compound & symmetry & case & method & remark & result & lab value \\
\hline
Nb₄MnTe₄ & P4/m & - & DFT-r2SCAN & - & D_calc 5.50 g/cc; energy relative to the most stable decomposition products -15 meV per atom; cohesive energy E_c 4.72 eV/atom; electronic density of states at the Fermi level N(E_F) 0.24 per eV per atom & - \\
zinc dichloride & R3̄m & - & r2SCAN+rVV10 & - & average volume per atom 20.9 Å^3/atom & ZnCl2 (P21/c): volume 25.10 Å³/atom (diffraction) \\
AuGeSe3 & P-1 & - & r2SCAN+rVV10 & - & average volume per atom 28.2 Å^3/atom & - \\
clinoenstatite-type magnesium metagermanate & - & - & DFT-r2SCAN & - & ΔH_f -2.35 eV/atom & MgGeO3 (phase not stated): formation enthalpy -1208.3 kJ/mol (298 K) \\
MnBaSbSe₄ & Pnma & - & DFT-r2SCAN & - & ΔH_f -1.03 eV/atom & - \\
La3Co2TlSn6 & Cmmm & - & DFT-r2SCAN & - & D_calc 8.06 g/cc; energy relative to the most stable decomposition products 11 meV per atom; cohesive energy E_c 4.11 eV/atom; electronic density of states at the Fermi level N(E_F) 0.51 per eV per atom & - \\
Ni₂BaO₂ & I4₁/amd & - & a test of r2SCAN's magnetic order (no splitting calculated) & not an altermagnet & mean AM spin splitting at the HSE06 level 0.000 eV & - \\
lanthanum trifluoride & Pnma & - & DFT-r2SCAN & - & K_0 99 GPa & LaF3 (phase not stated): bulk modulus 160.5 GPa (high-pressure phase) \\
MoNbTi₂ZrN₅ & R3m & - & DFT-r2SCAN & the magnetic order is undecided & largest local moment 0.25 μ_B; magnetic polarization J 0.05 T; magnitude of the spin polarisation P at the Fermi energy 49 %; E(lowest non-FM order) − E(FM) 0.0 meV per magnetic atom & - \\
Sc₃Se₃S & C2/m & - & r2SCAN+rVV10 & - & magnetic moment 0.00 μB per atom & - \\
TiAlS₃ & Cm & - & r2SCAN+rVV10 & - & D_calc 3.13 g/cc; energy relative to the most stable decomposition products 28 meV per atom; cohesive energy E_c 5.02 eV/atom; electronic density of states at the Fermi level N(E_F) 0.26 per eV per atom & - \\
Magnéli phase V₆O₁₁ & - & - & r2SCAN+U & - & shear modulus of elasticity 97 GPa; Young modulus 251 GPa & - \\
(100) vanadium mononitride surface & I4/mmm & - & DFT-r2SCAN & perhaps lowered by a distortion & surface energy γ 1.89 J/m2 & - \\
Fe₅Cu₂Ag₂NaSe₁₀ & I4̄ & - & DFT-HSE06 & - & calculated SOC-corrected band gap 1.55 eV & - \\
barium dimolybdate & P1̄ & - & DFT-r2SCAN & - & average volume per atom 14.8 Å^3/atom & - \\
Mo₄Cr₂O₉ & Pbcn & - & r2SCAN+U & - & K_0 216 GPa & - \\
(301) CuAg₃TeSe surface & I2₁3 & - & r2SCAN+rVV10 & - & surface energy γ 0.54 J/m2 & - \\
nickel beryllide & P2₁3 & - & DFT-r2SCAN & - & magnetic moment 0.00 μB per atom & - \\
MnSrO₂ & P3m1 & - & r2SCAN+U & - & ΔH_f -2.39 eV/atom & - \\
CoVP₂ & P3̄m1 & spin polarisation off & DFT-r2SCAN & - & ΔH_f -0.67 eV/atom & - \\
beta-zinc molybdate & - & - & AFQMC on cohesion (against r2SCAN) & - & change in cohesive energy on going from DFT to auxiliary-field QMC -0.02 eV/atom & - \\
(111) In₂Tl₂Se₃ surface & P2₁/c & - & r2SCAN+rVV10 & - & surface energy γ 0.49 J/m2 & - \\
(100) hafnia surface & Pca2₁ & - & DFT-r2SCAN & - & surface energy γ 1.70 J/m2 & - \\
Cr2GeN & Cmcm & (112) surface & DFT-r2SCAN & - & work function 4.21 eV & - \\
(100) PdRhFe₂ surface & I4/mmm & - & DFT-r2SCAN & - & surface energy γ 1.81 J/m2 & - \\
Ga13Se6 & P-3 & no spin & r2SCAN+rVV10 & - & D_calc 5.27 g/cc; cohesive energy E_c 3.29 eV/atom; electronic density of states at the Fermi level N(E_F) 0.138 per eV per atom & - \\
TiGeMoO₆ & P4̄2₁m & - & r2SCAN+U & - & ΔH_f -2.40 eV/atom & - \\
Ta₃Sb₄ & C2/m & - & r2SCAN+rVV10 & - & ΔH_f -0.11 eV/atom & - \\
CaBaSi & P6̄2m & - & DFT-r2SCAN & - & average volume per atom 33.2 Å^3/atom & - \\
Ti₂MnN₂ & P4/nmm & - & DFT-r2SCAN & - & average volume per atom 10.3 Å^3/atom & - \\
In₃Y₂N₅ & P6₃/mmc & - & DFT-r2SCAN & - & calculated E_g^dir 1.25 eV & - \\
BiHfCl7 & Pmc21 & (410) surface & r2SCAN+rVV10 & - & surface energy γ 0.12 J/m2 & - \\